{"formula": "Hg2SeTe", "sg": "Pmn21", "case": "(100) surface, 13.4 Å film", "xc": "HSE06", "calculated direct band gap [eV]": 1.031}
{"formula": "In3Al2Sb5", "sg": "I-4m2", "xc": "HSE12s", "calculated direct band gap [eV]": 1.015}
{"formula": "orthorhombic GaInS3", "sg": "Cmc21, no. 36", "case": "2D slab, 2-layer", "observed": "bulk GaInS3 (P61): band gap = 2.73 eV (imaging spectroscopic ellipsometry)", "xc": "r²SCAN+D3(BJ)", "calculated direct band gap [eV]": 2.587}
{"formula": "TlSe-type GaInTe2", "case": "(100) surface, 12.4 Å slab", "xc": "HISS", "calculated direct band gap [eV]": 0.662}